Q: What does HSE06 with spin-orbit coupling give for orthorhombic AlLi$_3$Sb$_2$ (Cmce)?
A: The calculated energy gap is 1.1 eV.

Q: What does HSE06 give for triclinic Ga$_3$ScO$_6$ (P$\bar{1}$)?
A: The calculated energy gap is 4.5 eV.

Task: estimate the HSE06 result for monoclinic GeSi$_2$O$_6$ (C2).
Answer: calculated energy gap 6.8 eV

Task: estimate the HSEsol result for monoclinic Al$_3$GaO$_6$ (Cm).
Answer: calculated energy gap 5.8 eV
Experimentally, Al3GaO6 (alloy, R-3c) has a band gap of 7.88 eV (film, XPS energy-loss onset).

Task: estimate the an optimally tuned hybrid with spin-orbit coupling result for orthorhombic rubidium metatitanate (Rb$_2$TiO$_3$) (Cmce).
Answer: calculated energy gap 6.9 eV

Q: What does r2SCAN give for tetragonal hafnium diarsenide (HfAs$_2$) (P4/nmm)?
A: The calculated energy gap is 0.0 eV.

Task: estimate the HSE06 result for tetragonal Ba$_8$As$_2$Se$_5$ (I4/mmm).
Answer: calculated energy gap 0.0 eV

Q: What does HSE06 give for SrFe7Sc15InS32 (Cm)?
A: The calculated energy gap is 1.9 eV.

Q: What does r²SCAN+U give for rhombohedral TiAl$_2$MgO$_6$ (R3)?
A: The calculated energy gap is 4.0 eV.

Q: What does DD-r²SCANH with spin-orbit coupling give for CsNaMoO4 (F-43m)?
A: The calculated energy gap is 8.4 eV.

Q: What does HSE06 give for HfSn2O6 (Pmma)?
A: The calculated energy gap is 3.2 eV.

Task: estimate the DD-r²SCANH with spin-orbit coupling result for cubic BeHg$_3$Te$_4$ (P$\bar{4}$3m).
Answer: calculated energy gap 0.7 eV